Simulation summary

Within PBEsol, calcium magnesium dioxide (space group Fd-3m, no. 227) (remark: doubtful: it includes the strain energy of another functional's geometry) is found to have an E_form of -2.8 eV per atom. Within PBE, B5AlN6 (space group R3, no. 146) is found to have a volume of 7 Å^3/atom. Within optB86b-vdW, Ba2SnRuO6 (space group Fm-3m, no. 225) is found to have a volume of 14 Å^3/atom. Within PBE, zinc-blende aluminium antimonide is found to have a volume of 30 Å^3/atom. Experimentally, AlSb (F-43m) has a volume of 28.86 Å³/atom (diffraction).